Crystal, Space group, measured, Method, Elastic stiffness constant C33 [GPa], Elastic stiffness constant C44 [GPa], Elastic stiffness constant C66 [GPa]
NaVSi2O6, C2/c, -, revPBE, 245, 59.6, 83.2
baddeleyite (ZrO2), -, -, vdW-DF2, 254, 66.7, 105
inverse spinel Fe3O4, -, "C44 97 GPa (spinel, 298 K)", rVV10, 231, 59.0, 59.0
rhombohedral Bi2Te3, "R-3m, #166", "C33 52 GPa (Brillouin scattering near the c axis), C44 27.38 GPa (single crystal, 300 K), C66 23.35 GPa (single crystal, 300 K, sound velocity)", r2SCAN0, 17.6, 7.7, 24.2
L12 ZrRh3, -, -, B3LYP, 331, 136, 136
Ca2CuO3, Immm, -, r2SCAN+rVV10, 286, 114, 46.3
CoS2, Pa-3, -, optB88-vdW, 212, 70.9, 70.9
rock-salt RbF, Fm-3m, "C44 9.52 GPa (NaCl structure, single crystal, adiabatic, extrapolated to 0 K)", LDA, 82.7, 10.0, 10.0
Mg3Al2Si3O12, "Ia-3d, #230", "C44 90 GPa (pyrope, garnet, single crystal, 298 K)", r2SCANh, 308, 95.1, 95.1
CoPt3, Pm-3m, "C44 102 GPa (L12 ordered (Cu3Au type), single crystal, 300 K, inelastic neutron scattering)", vdW-DF3-opt2, 333, 121, 121
Be3Al2Si6O18, "P6/mcc, #192", "C33 277.6 GPa (beryl, single crystal, 298 K), C44 66 GPa (beryl, single crystal, adiabatic), C66 91 GPa (beryl, single crystal, adiabatic)", revPBE, 257, 59.3, 80.9
zincite (ZnO), -, "C33 209.5 GPa (wurtzite, 298 K), C44 42.5 GPa (hexagonal (6mm), single crystal), C66 44.2 GPa (bulk)", SCAN, 240, 40.3, 47.4